We ran HSE06 hybrid DFT on the Sn4RhLa2 (110) surface [Amm2] (d_slab = 6.5 Å) (remark: doubtful: the gap is so narrow that the bands may be crossed or inverted) and found that its calculated energy gap is 0.04 eV. We ran r2SCAN meta-GGA on a sheet of PtSSe [Cm] (2 layers) and found that its calculated energy gap is 0.84 eV. We ran HSE06 hybrid DFT on Mg2Y3In [P-3m1] and found that its calculated energy gap is 0.00 eV. When the WSrBa2O6 (010) surface [C2/m] (d_slab = 6.0 Å) is calculated with r2SCAN meta-GGA, the calculated energy gap is 2.90 eV. We ran HSE06 hybrid DFT on Ag2AlGaS4 [C2] and found that its calculated energy gap is 2.73 eV. When the MoHf2Si2 (101) surface [P4/mbm] (d_slab = 11.4 Å) is calculated with r2SCAN meta-GGA, the calculated energy gap is 0.00 eV. We ran HSE06 hybrid DFT on the ZrY2P3 (100) surface [I4/mmm] (d_slab = 5.8 Å) and found that its calculated energy gap is 0.00 eV. Experimentally, Co2MnGe (L21 Heusler, Fm-3m) has a band gap of 0 eV (metallic, no gap). We ran HSE06 hybrid DFT on Co2MnGe [I4/mmm] and found that its calculated energy gap is 0.00 eV. We ran HSE06 hybrid DFT on AlSiO3 [P-31m] and found that its calculated energy gap is 6.84 eV. When the HfAs (010) surface [Cmcm] (d_slab = 9.7 Å) is calculated with HSE12s, the calculated energy gap is 0.00 eV. We ran r²SCAN+D3(BJ) on a free-standing 2D crystal of Ga2S2Te [R-3m] (2-layer slab) and found that its calculated energy gap is 0.00 eV. When a free-standing 2D crystal of SnHf3S8 [P2/m] (2-layer slab) is calculated with HISS, the calculated energy gap is 2.05 eV. We ran HSE06 hybrid DFT on the ZnCd3STe3 (11-20) surface [R3m] (d_slab = 11.0 Å) and found that its calculated energy gap is 2.08 eV. When the (10-10) surface of Nb2FeGa3 [P63/mmc] (8.7 Å film) is calculated with HISS, the calculated energy gap is 0.00 eV. We ran DFT (PBEsol) on the PtGdSi (110) surface [I41md] (d_slab = 7.2 Å) and found that its calculated energy gap is 0.00 eV. We ran HSE06 hybrid DFT on the RhMnTiGe (110) surface [F-43m] (d_slab = 10.5 Å) (remark: doubtful) and found that its calculated energy gap is 0.00 eV.